Computed values

| Compound | Symmetry | experiment | Functional | Result |
|---|---|---|---|---|
| sinoite (disilicon dinitride oxide) | - | volume 11.81 Å³/atom (diffraction) | r2SCAN meta-GGA | mean atomic volume 11.9 A^3/atom |
| Mg2ZnGa3 | P63/mmc | - | DFT-LDA | magnetic moment 0.00 μB per atom |